Computed values

Within HSE06+D3, ZnThN2 in P3m1 is found to have a formation energy from the elements of -0.96 eV atom⁻¹.
When PdIn (Pm-3m) is measured, the formation enthalpy is -122.8 kJ/mol, or -0.6364 eV/atom (powder, 320 K, liquid-tin solution calorimetry). B2 PdIn was studied in DFT (r2SCAN), where its formation energy from the elements equals -0.56 eV atom⁻¹.
Cs4Al2O5 in P-3m1 was studied in DFT (r2SCAN), where its formation energy from the elements equals -2.31 eV atom⁻¹.
ScNbO4 in P-42_1m, tetragonal was studied in DFT (r2SCAN), where its formation energy from the elements equals -3.33 eV atom⁻¹.